| crystal | space group | case | observed | theory | remark | result |
|---|---|---|---|---|---|---|
| HfCu₄Zn | F4̄3m, no. 216 | - | - | MS-B86bl | - | cell volume per atom 13.3 Å³ per atom |
| ordered Ga₀.₅Al₀.₅Sb | P3m1, no. 156 | - | - | PET-OMAD-S (machine-learned potential) | without LO-TO splitting | highest phonon wavenumber at q = 0 (without LO–TO splitting) 309 1/cm |
| Sn₂SiS₃Se₃ | P3m1, no. 156 | constrained to the Sn₂GeS₃Se₃ lattice | - | HSE06+D3(BJ) | - | theoretical energy band gap 1.27 eV |
| ordered Hf₀.₅Zr₀.₂₅Ti₀.₂₅Se₂ | C2/m, no. 12 | - | - | HSE06 | doubtful: it includes the strain energy of another functional's geometry | formation energy from the elements -1.46 eV/atom |
| WTi3SSe7 | P3m1 | on the lattice of WMo3SSe7 | - | HSE06+D3(BJ) | doubtful | theoretical energy band gap 0.27 eV |
| chalcopyrite AuInTe₂ | - | - | - | r2SCAN | - | cell volume per atom 33.4 Å³ per atom |
| 8H-SiC | P6₃mc, no. 186 | under uniaxial strain of +3% in the [11̄00] direction | unstrained SiC (3-layer polytype, F-43m): highest zone-centre phonon = 795 cm⁻¹ (Raman) | r²SCAN+D3(BJ)-ATM | without LO-TO splitting | highest phonon wavenumber at q = 0 (without LO–TO splitting) 961 1/cm |
| TiPd₇ | I4/mmm, no. 139 | (100) in-plane biaxial strain of -1.2% | - | PET-OMAD-S (machine-learned potential) | - | minimum optical phonon frequency ω_min at the Γ point (imaginary modes negative) 105.6 1/cm |
| PbLaAuSeTe₂ | Cmcm, no. 63 | - | - | TASK | - | electron effective mass m* 0.28 m0 |
| Ba₃CdO₄ | Cmmm, no. 65 | - | - | SOGGA | - | bulk modulus B 67 GPa |
| Cu₂In₂Sb | P3̄m1, no. 164 | - | - | MACE-MPA-0 (machine-learned potential) | - | bulk modulus B 54 GPa |
| AuSeH | P-1 | - | - | LDA | doubtful: it relaxed to a cell whose proportions differ from the given one's by over 8% | cell volume per atom 18.7 Å³ per atom |
| CuPdAg₄ | Pmmm, no. 47 | - | - | HSE06 | - | formation energy from the elements -0.03 eV/atom |
| HgMg3Te3Se | Pm | - | - | TM | - | directionally averaged hole effective mass (harmonic mean) 0.288 m0; ΔH_mix relative to HgMg₃Te₄ (Amm2) and HgMg₃Se₄ (Amm2) 13.81 meV atom⁻¹ |
| SrRhSn | P4/nmm, no. 129 | - | - | PBEsol | - | mean density of states in a window of roughly ±0.2 eV centred on EF 0.732 states/eV per atom; polycrystalline shear modulus in the Voigt-Reuss-Hill approximation 28.52 GPa; Hill Young's modulus EH 72.43 GPa; stiffness matrix element C11 99.83 GPa; stiffness matrix element C12 36.40 GPa; stiffness matrix element C13 34.97 GPa |
| WNb₄ | C2/m, no. 12 | - | - | r2SCAN | - | mean density of states in a window of roughly ±0.2 eV centred on EF 1.138 states/eV per atom |
| Mo₃Ni | Pm3̄n, no. 223 | - | - | PET-OMat-S (machine-learned potential) | - | bulk modulus B 238 GPa |
| ordered Sr₀.₅Ba₀.₅Se₀.₅Te₀.₅ | R3m, no. 160 | - | - | r2SCAN | - | electron effective mass m* 0.39 m0 |
| In₄SnO₈ | C2/m, no. 12 | - | - | PBEsol+D3(BJ) | doubtful: it includes the strain energy of another functional's geometry | formation energy from the elements -1.65 eV/atom |
| Al₄N₂PAs | Pmm2, no. 25 | - | - | r2SCAN | - | cell volume per atom 15.2 Å³ per atom |
| Bi₂OS₂ | P4/nmm, no. 129 | (001) in-plane biaxial strain of +1% | - | HSE06+D3 | - | out-of-plane strain ε⊥ for the (001) orientation -0.815 % |
| PdIn2 | Fm-3m | - | - | r2SCAN | - | mean density of states in a window of roughly ±0.2 eV centred on EF 0.366 states/eV per atom; mean Fermi velocity ⟨vF⟩ 12.18 10⁵ m/s; polycrystalline shear modulus in the Voigt-Reuss-Hill approximation 27.03 GPa; Hill Young's modulus EH 73.69 GPa; stiffness matrix element C11 123.0 GPa; stiffness matrix element C12 72.95 GPa |
| W₂O₃ | R3̄c, no. 167 | - | - | PBEsol | - | cell volume per atom 10.5 Å³ per atom |
| BaWAs₃ | C2/m, no. 12 | - | - | r2SCAN | - | average distance from the As site to the atoms in its nearest-neighbour shell 2.473 angstrom |
| PbZn4Te2Se3 | Cm | - | - | HSE06 | - | theoretical energy band gap 2.07 eV |
| wurtzite AlP | - | P = 1 GPa | - | PBEsol+D3 | - | cell volume per atom 20.2 Å³ per atom |
| InAl2NP2 | I-4m2 | -1.5% uniaxial strain along [001] | - | LDA | - | theoretical energy band gap 0.33 eV |
| BaSiN₂ | I4̄2d, no. 122 | (110) in-plane biaxial strain of +2.4% | - | SOGGA11 | - | minimum optical phonon frequency ω_min at the Γ point (imaginary modes negative) 62.86 1/cm; relative permittivity εr (electronic contribution, averaged over directions) 5.959; zero-frequency electronic refractive index (directional average) 2.441 |
| Sr₃NiO₄ | R3̄c, no. 167 | - | - | PBEsol | - | elastic Debye temperature θD 414.1 K |
| ordered Cd₀.₂Zn₀.₈O | R3m, no. 160 | - | - | r2SCAN | - | formation energy from the elements -1.51 eV/atom |
| InAl₂Sn | Fm3̄m, no. 225 | - | - | LAK | - | formation energy from the elements 0.40 eV/atom |
| Na₂InI₃ | Immm, no. 71 | - | - | SCAN | - | formation energy from the elements -1.25 eV/atom |